Simulation summary

At the DFT-r2SCAN level, Cs₂UI₆ (P3̄m1) shows a magnetization M of 0.22 μB per atom.
According to DFT-r2SCAN, Cd₄Co (Ibam) has a magnetization M of 0.29 μB per atom.
At the WC level, double perovskite LiLa₂RuO₆ ((001) biaxial strain, ε = +2.4%) shows a magnetization M of 0.30 μB per atom.
According to DFT-PBEsol, Heusler HfCo₂Ga has a magnetization M of 0.24 μB per atom. Experimentally, it has a saturation moment per atom of 0.15 μB.
At the DFT (LDA) level, KCdCrBr₆ (P312) shows a magnetization M of 0.33 μB per atom.
According to optB88-vdW, Cr2Ru3Al (P4/mmm) has a magnetization M of 0.52 μB per atom.
According to DFT-PBEsol, FeCoNi₆ (Cmcm) ((010) biaxial strain, ε = +1%) has a magnetization M of 1.05 μB per atom.
According to DFT-HSE06, americium(IV) oxide (I4₁/amd) has a magnetization M of 1.67 μB per atom.
At the DFT-PBEsol level, MnFeIn (Pnma) shows a magnetization M of 1.82 μB per atom.
At the DFT-PBEsol level, CrAuTe₄ (P2/m) shows a magnetization M of 0.00 μB per atom.
At the r2SCAN+rVV10 level, Fe₇Ga₃ (C2/m) shows a magnetization M of 1.72 μB per atom.
At the DFT-r2SCAN level, RbCuMnTe₂ (I4̄m2) shows a magnetization M of 1.00 μB per atom.
At the LDA (VWN) level, L10 NiFe (+0.75% [110] uniaxial strain) shows a magnetization M of 1.55 μB per atom. In the lab, unstrained Fe0.5Ni0.5 (alloy, Fm-3m) shows a saturation moment per atom of 1.69 μB (experimental value quoted from Swartzendruber et al.).
At the PBEsol+SOC level, LiSmPd₂P₂ (P3̄m1) (-2.4% [11̄00] uniaxial strain) shows a magnetization M of 0.91 μB per atom.
According to DFT (LDA), Na2Fe2OSe2 (I4/mmm) (spins up-down-up-down) has a magnetization M of 0.00 μB per atom.
According to DFT-r2SCAN, FeCo₃Si₂ (C2/m) (under an applied pressure of 5 GPa) has a magnetization M of 0.94 μB per atom.